## argutite (germanium oxide)
DFT-LDA results
theoretical direct gap Eg,dir: 1.262 eV
measured: band gap = 4.68 eV (rutile)

## rocksalt scandium monosulphide, pressurized to 2.5 GPa
DFT (PBEsol) results
a-axis length: 5.108 angstrom
ρ: 3.838 g/cm³
nearest-neighbor distance averaged over all atoms: 2.554 angstrom
shortest S–neighbor distance in the first coordination shell: 2.554 angstrom
longest S–X distance (X = first-shell neighbor): 2.554 angstrom
change in cell volume: -2.131 %
measured: ScS (Fm-3m) at ambient pressure: density = 3.66 g/cm³ (x-ray); ScS (NaCl type, Fm-3m) at ambient pressure: a = 5.165 Å

## zinc-blende ZnSe (space group F-43m), -2.4% biaxial strain in the (001) plane, other dimensions held
Stillinger-Weber (force field) results
total energy per atom referenced to zero strain: 12.03 meV atom⁻¹
average in-plane stress (tensile positive): -3.815 GPa

## ordered Ge0.25Si0.75 (space group P3m1), under biaxial strain of -1.6% in the (0001) plane
AM05 results
theoretical direct gap Eg,dir: 0.863 eV

## bct indium metal, +1.2% [100] uniaxial strain
DFT (PBEsol) results
density of states within about 0.2 eV of the Fermi energy: 0.444 states/eV per atom
average band velocity magnitude at EF: 15.05 10⁵ m/s
Drude ħω_p (rms average over x, y and z): 10.78 eV
ρ0λ averaged over transport directions: 6.867 10⁻¹⁶ Ω m²
measured: unstrained In (I4/mmm): plasma energy = 10.9 eV (unrestricted Drude plus two-Lorentz fit)

## aluminium arsenide, pressurized to 2 GPa
PET-OMat-S (machine-learned potential) results
cell volume per atom: 22.9 Å^3/atom
measured: AlAs (F-43m) at ambient pressure: volume = 22.67 Å³/atom (diffraction)

## ordered In0.5Al0.5P (space group P-4m2)
DFT-LDA results
mh* (harmonic average over directions): 0.247 m0

## PdAg2Sn (space group Fm-3m)
LAK results
density of states within about 0.2 eV of the Fermi energy: 0.346 states/eV per atom
average band velocity magnitude at EF: 9.514 10⁵ m/s